Formula & Space group & Case & Theory & Remark & Result & measured \\
\hline
monoclinic Ge2Sb2Te5 & Cm, #8 & - & GGA-PBEsol & - & ρ 6.334 g/cc; avg. NN distance r_NN 2.848 angstrom; lattice constant a 13.36 angstrom; unit-cell edge length b 6.010 angstrom; c-axis length 9.435 angstrom; conventional-cell β 134.7 degrees & Ge2Sb2Te5 (trigonal, P-3m1): density = 6.441 g/cm³ (X-ray density) \\
GeBi2Te4 & R-3m & - & HSEsol & - & computed widest DOS gap near the Fermi level E_F 0.825 eV; computed energy of the lowest unoccupied state relative to the highest occupied state 0.825 eV & band gap = 0.2 eV (0 K) \\
hexagonal ordered In0.5Ga0.5S & P6_3mc, #186 & neutral In vacancy, biaxially strained by +1.5% in the (0001) plane, supercell of 32 atoms, pure-element chemical potentials & PBE+D3(BJ) & - & formation enthalpy 3.30 eV & - \\
rhombohedral lithium niobium bismuth oxide (Li2NbBiO6) & R-3, #148 & (11-20) facet, 10.4 Å thick film & HSE06@PBE & - & computed band gap 2.40 eV & - \\
Sr2TiRuO6 & P4/mmm & - & SevenNet-l3i5 (machine-learned potential) & - & E_form -2.45 eV atom⁻¹ & - \\
Ca3GaAl2Sb & Imm2 & (100) surface, 4.3 Å film & r2SCAN+D3(BJ)-ATM & - & DOS within ~0.2 eV of E_F 0.644 states/eV per atom & - \\
post-perovskite CaIrO3 & - & neutral Ca vacancy, simulation box of 30 atoms & GGA-PBEsol & - & average outward displacement of the defect's nearest neighbors 0.076 angstrom; largest atomic shift in the host crystal 0.154 angstrom & - \\
orthorhombic cesium iodide (CsI3) & Pnma, #62 & - & PBE+D3(BJ) & - & computed minimum direct energy gap 1.951 eV & band gap = 1.79 eV (single crystal) \\
EuGe2-type SrGe2(11-20) surface & - & 6.3 Å thick film & GGA-PBE & - & avg. NN distance r_NN 2.848 angstrom; z_max − z_min of the slab's atomic positions 4.616 angstrom; separation of the closest pair of atoms 2.532 angstrom & - \\
monoclinic Sn2GeSeTe2 & P2_1/m, #11 & - & HSE06@PBE & doubtful: the step to a band edge, which was taken from another method's bands, may not hold here & computed minimum direct energy gap 0.395 eV & - \\
orthorhombic MgSiN2 & Pna21 & O substituting for N (site 1 of 2), 12.5% O & RPBE+D3 & - & total spin magnetic moment of the cell 1 μB; largest single-site spin moment (m_max) 0.230 μB & - \\
orthorhombic magnesium zinc oxide (MgZn2O3) & Pmm2, #25 & neutral O vacancy (site 2 of 4), supercell size: 24 atoms, reference: pure elements & GGA-PBEsol & - & formation enthalpy 4.30 eV & - \\
Ta2W3 & Fmmm & - & PET-OMat-S (machine-learned potential) & - & mean atomic volume 16.9 A^3/atom & - \\
CuPt-type In0.5Ga0.5P(11-20) surface & - & 6.1 Å thick film & PW91 & - & computed minimum direct energy gap 0.782 eV & bulk In0.5Ga0.5P (R3m): band gap = 1.8 eV (spontaneously ordered sample, approximate value) \\
CdI2-type HfSe2 & - & - & PBE+D3(BJ) & - & lattice constant a 3.720 angstrom; c-axis length 6.085 angstrom; ρ 7.659 g/cc; avg. NN distance r_NN 2.670 angstrom; average interlayer distance d 6.085 angstrom & a = 3.76 Å (1T, single crystal, 20 K, electron diffraction in EELS spectrometer), density = 7.46 g/cm³ \\
tetragonal cobalt sulfide (Co9S8) & I4/mmm, #139 & P incorporated on the S sublattice (5-fold site), substituted fraction x = 1/16 & GGA-PBEsol & - & substitutional energy 0.14 eV & - \\
wurtzite SiGe & P63mc & (10-10) surface, 13.5 Å film, hydrogen-capped & HSE06@PBE & - & electron affinity (EA) 3.34 eV & - \\
trigonal strontium magnesium iron hydride (SrMg2FeH8) & P-3m1, #164 & Ga incorporated on the Mg sublattice, substituted fraction x = 1/6 & GGA-PBE & doubtful & total spin magnetic moment of the cell 0.468 μB; largest single-site spin moment (m_max) 0.095 μB & - \\
monoclinic Be3Cu intermetallic & C2/m, #12 & neutral Be vacancy (site 1 of 3), simulation box of 24 atoms & DFT-LDA & - & DOS within ~0.4 eV of E_F 0.180 states/eV per atom & - \\
tetragonal niobium arsenide (NbAs) & I4_1md, #109 & (100) facet, 5.2 Å thick film & GGA-PBEsol & - & avg. NN distance r_NN 2.556 angstrom; z_max − z_min of the slab's atomic positions 3.677 angstrom; separation of the closest pair of atoms 2.450 angstrom & - \\
rock-salt InN(001) surface & - & 7.1 Å thick film & DFT-LDA & - & computed band gap 0.00 eV & bulk InN (phase not stated): band gap = 0.7 eV (approximate, revised value) \\
delta-WN(11-20) surface & P-6m2, #187 & 8.5 Å thick film & PET-MAD-S 1.6 (machine-learned potential) & - & surface energy per unit area 1.88 J m-2 & - \\
clinocervantite (SbO2) & - & (001) facet, 11.7 Å thick film & MACE-MPA-0 (machine-learned potential) & - & surface energy per unit area 1.19 J m-2 & - \\
tetragonal yttrium copper arsenide (YCuAs2) & P4/nmm, #129 & (100) facet, 5.8 Å thick film & GGA-PBEsol & - & workfunction 4.38 eV & - \\